Simulation summary

ZnMgO2 (Pmmn, No. 59), -1.5% equibiaxial strain in (100); HSE06; theoretical Eg^dir: 4.989 eV [measured: ZnMgO2 (alloy, P63mc): band gap 4.5 eV (film)]
F (P63/m), at 4 GPa; PBEsol+D3(BJ); mean atomic volume: 12.3 Å^3/atom
In6PSb4As (C2, No. 5); r2SCAN; mean atomic volume: 32.3 Å^3/atom
Co2ZrLa (P4/mmm, No. 123); HSE06; formation energy from the elements: 0.20 eV/atom
YZnSn2 (P4/nmm), -0.5% biaxial strain in the (001) plane; HSE06; mean atomic volume: 23.1 Å^3/atom
Nb3Ta2HfN6 (P-6m2, No. 187); PBEsol; formation energy from the elements: -1.38 eV/atom
ZnHgSnGeP4 (I-4); AM05; maximum zone-centre vibrational frequency of the computational cell: 376.3 cm^-1; energy relative to the composition-weighted average of Hg2SnGeP4 and Zn2SnGeP4 in their I-4 forms: -3.524 meV/atom
CaBaS2 (R-3m, No. 166), -0.8% equibiaxial strain in (0001); DD-r2SCANH; theoretical Eg: 3.78 eV
MgCdSe2 (I-42d); r2SCAN; mean atomic volume: 27.5 Å^3/atom
Ga2AgAu2Y (P-3m1, No. 164); r2SCAN+D3(BJ)+SOC; D(E) averaged from about 0.2 eV below to about 0.2 eV above EF: 0.422 states/eV per atom
Al2GaScN4 (P3m1, No. 156), +1% axial strain in the [0001] direction; PET-OMat-S (machine-learned potential); mean atomic volume: 11.9 Å^3/atom
Al4SrO7 (C2/c, No. 15), +1% equibiaxial strain in (001); r2SCAN (remark: without LO-TO splitting); highest Γ-point phonon frequency: 949 cm^-1